{"formula": "CsCl-type CsAu", "sg": "Pm-3m", "case": "at 2 GPa", "xc": "DFT-PBEsol", "average volume per atom [Å³/atom]": 32.8, "experiment": "CsAu (Pm-3m) at ambient pressure: volume = 38.60 Å³/atom (293 K, diffraction)"}
{"formula": "B1 BaS", "case": "uniaxial strain ε = +1% along [001]", "xc": "PET-MAD-S 1.6 (machine-learned potential)", "average volume per atom [Å³/atom]": 33.3, "experiment": "unstrained BaS (Fm-3m): volume = 32.58 Å³/atom (diffraction)"}
{"formula": "InN", "case": "biaxially strained by +0.75% in the (101̄0) plane", "xc": "PET-OMat-S (machine-learned potential)", "average volume per atom [Å³/atom]": 16.2, "experiment": "unstrained InN (P63mc): volume = 15.39 Å³/atom (diffraction)"}
{"formula": "PbSbAsO₆", "sg": "P312, trigonal", "case": "biaxially strained by +2.4% in the (0001) plane", "xc": "DFT-PBEsol", "average volume per atom [Å³/atom]": 14.1}
{"formula": "NaLaZr2O6", "sg": "I-42m", "xc": "LAK", "average volume per atom [Å³/atom]": 13.9}
{"formula": "Pd₂Co₅Ni", "sg": "P3m1, trigonal", "case": "biaxially strained by -3% in the (0001) plane", "xc": "DFT (LDA)", "average volume per atom [Å³/atom]": 10.8}
{"formula": "KMgP", "sg": "P4/nmm", "xc": "PET-OMat-S+D3(BJ) (machine-learned potential)", "average volume per atom [Å³/atom]": 24.0}
{"formula": "HAlO₂", "sg": "Pmn2₁, orthorhombic", "xc": "DFT-PBE", "average volume per atom [Å³/atom]": 7.3, "experiment": "volume = 7.05 Å³/atom (diffraction)"}
{"formula": "wurtzite CdO", "xc": "DFT-r2SCAN", "average volume per atom [Å³/atom]": 16.4, "experiment": "CdO (Fm-3m): volume = 12.94 Å³/atom (diffraction)"}
{"formula": "La2CrVO6", "sg": "P4/mmm", "xc": "DFT-PBE", "average volume per atom [Å³/atom]": 11.9}
{"formula": "AlInScN₃", "sg": "P3m1, trigonal", "case": "biaxially strained by +1% in the (0001) plane", "xc": "DFT-PBEsol", "average volume per atom [Å³/atom]": 10.9}
{"formula": "hcp Li", "case": "uniaxial strain ε = -1% along [112̄0]", "xc": "DFT-PBE", "average volume per atom [Å³/atom]": 20.1, "experiment": "unstrained Li (P63/mmc): volume = 21.34 Å³/atom (78 K, diffraction)"}